Calculated properties

formula  space group  system  functional  remark  ΔEf [eV atom⁻¹]  experimental value
Cd2MgZnTe4  I-4  -  PET-MAD-S 1.6+D3(BJ) (machine-learned potential)  -  -0.68  -
orthorhombic Ni3FeB4  No. 38  -  GGA-PBEsol  -  -0.35  -
orthorhombic MoWSe4  No. 59  2D sheet, 1 layer  revPBE  doubtful: it includes the strain energy of another functional's geometry  -0.58  -
Sc2GaAl3N6  C2/m  -  GGA-PBEsol  -  -1.33  -
triclinic GaInP6O18  No. 1  -  r2SCAN+D3(BJ)  doubtful: it includes the strain energy of another functional's geometry  -2.21  -
VSn3O8  Immm  -  DFT-LDA  doubtful: it includes the strain energy of another functional's geometry  -2.14  -
L10 FeNi  -  -  revPBE  doubtful: it includes the strain energy of another functional's geometry  -0.07  -
monoclinic TeSeO6  No. 14  -  GGA-PBEsol  doubtful: it includes the strain energy of another functional's geometry  -0.58  -
rhombohedral Ti4CN3  No. 166  -  DFT-LDA  doubtful: it includes the strain energy of another functional's geometry  -1.93  -
rhombohedral AlMg4Sb  No. 166  -  SevenNet-0 (machine-learned potential)  -  -0.09  -
BaSrZrRuO6  F-43m  -  GGA-PBE  doubtful: it includes the strain energy of another functional's geometry  -2.53  -
ZrMoS4  Pmmn  -  DFT-LDA  -  -1.24  -
berndtite (SnS2)  No. 164  -  r2SCAN+D3(BJ)  doubtful: it includes the strain energy of another functional's geometry  -0.58  formation enthalpy = -148 kJ/mol (CdI2 type)
cubic Sc4ZnMgN4F4  No. 216  -  GGA-PBE  -  -2.09  -
hexagonal Laves phase Cr2Ta  -  -  MACE-MPA-0 (machine-learned potential)  -  -0.12  Cr2Ta (Fd-3m): formation enthalpy = -26.99 kJ/mol (298 K, heat capacity combined with earlier thermochemical measurements)
In2S3  R-3c  -  DFT-LDA  -  -0.68  In2S3 (I41/amd): formation enthalpy = -355.6 kJ/mol (298 K)
trigonal Sn3GeS4Se4  No. 156  2D sheet, 1 layer  PBE+D3(BJ)  -  -0.28  -
monoclinic GaAl2In2As5  No. 5  -  vdW-DF  -  -0.42  -
monoclinic BiAuTe4  No. 10  -  GGA-PBE  doubtful: it includes the strain energy of another functional's geometry  -0.01  -
orthorhombic Ni2Ti2GeSi  No. 31  -  DFT-LDA  -  -0.85  -
B1 LiCl  -  -  PET-MAD-S 1.6 (machine-learned potential)  -  -2.08  formation enthalpy = -408.3 kJ/mol (at 298 K)
orthorhombic TiZrO4  No. 47  -  SCAN  doubtful: it includes the strain energy of another functional's geometry  -3.53  TiZrO4 (Pbcn): formation enthalpy = -2024.1 kJ/mol (298 K)
ilmenite BiNaO3  -  -  GGA-PBEsol  -  -1.21  -
Al4P3As  Amm2  -  GGA-PBEsol  -  -0.53  -
rhombohedral AlTiO3  No. 161  -  GGA-PBEsol  -  -2.91  -
hexagonal Sc7La  No. 187  -  r²SCAN  -  0.04  -
RbHInBP2O9  P-1  -  LAK  doubtful: it includes the strain energy of another functional's geometry  -2.38  -
hexagonal NbSe2  No. 194  2D sheet, 1 layer  r2SCAN+rVV10  -  -0.91  -
orthorhombic ZnMgO2  No. 65  -  r²SCAN  -  -2.22  -
orthorhombic Sn3Ag7Au2  No. 38  -  r²SCAN  doubtful: it includes the strain energy of another functional's geometry  0.11  -
monoclinic Ca2Ge2Se3Te3  No. 8  -  PW91  doubtful: it includes the strain energy of another functional's geometry  -0.68  -
orthorhombic TaScB2  No. 31  -  GGA-PBEsol  -  -0.68  -